compound & symmetry & system & experiment & theory & remark & result \\
\hline
strontium stannate & Imma & - & - & PBEsol & - & lattice parameter a 5.710 angstrom; lattice constant b 8.043 angstrom; c-axis lattice parameter 5.763 angstrom \\
β-RbCO$_2$ & - & S$_{\mathrm{O}}$ center (site 1 of 2), 1 in 16 & - & HSE12s & - & calculated maximum gap around the Fermi energy 3.857 eV; calculated HOMO-LUMO gap 3.857 eV \\
WIr5Al4 & P4/mmm & (101) surface, 11.4 Å film & - & r²SCAN+D3(BJ)+SOC & doubtful: it includes the strain energy of another functional's geometry & γ$_{surf}$ 3.40 J/m² \\
LiFrPo(100) surface & P4/nmm & 12.9 Å film & - & HSE06 & - & conduction band minimum below the vacuum level 2.23 eV \\
Zr$_5$YN$_6$ & C2/m & - & - & PBEsol & - & heat of formation -1.92 eV per atom \\
Sn$_2$SiGe$_3$ & I$\bar{4}$m2 & Ge$_{\mathrm{Sn}}$ (q = 0) center, 30-atom cell & - & r2SCAN & - & average displacement of first-nearest-neighbor atoms away from the defect site -0.135 angstrom; greatest distance moved by any host atom 0.149 angstrom \\
Au$_6$ZrMg & C2/m & Au$_{\mathrm{Zr}}$ (q = 0) center, 32-atom cell & - & r2SCAN & - & electronic density of states near the Fermi level (within about 0.4 eV) 0.351 states/eV per atom \\
LiNaCs$_2$TeSe & I2$_1$2$_1$2$_1$ & - & - & PBEsol & - & one-third of the trace of the high-frequency dielectric tensor 4.495; static refractive index n(0) averaged over directions 2.120 \\
WSSe & - & Sb$_{\mathrm{W}}$ center (next to 4 S and 2 Se) in a sheet, 12.5% Sb & - & PBEsol & - & vacuum work function 5.08 eV \\
Al$_5$W & C2/c & Ta$_{\mathrm{W}}$ center, 1 in 6 & - & PBEsol & - & electronic density of states near the Fermi level (within about 0.4 eV) 0.239 states/eV per atom \\
ordered Ga$_{0.25}$Al$_{0.75}$N & Cc & V$_{\mathrm{N}}$ (q = 0) center (site 4 of 4), 32-atom cell & Ga0.25Al0.75N (alloy, P63mc): band gap 5.2 eV (film, doped, 295 K, photoluminescence) & HSE06 & - & calculated maximum gap around the Fermi energy 2.491 eV; calculated HOMO-LUMO gap 0.000 eV \\
Os$_4$Mo$_4$V$_5$Ta$_3$ & P$\bar{4}$3m & - & - & OFR2 & - & electronic density of states near the Fermi level (within about 0.4 eV) 0.493 states/eV per atom \\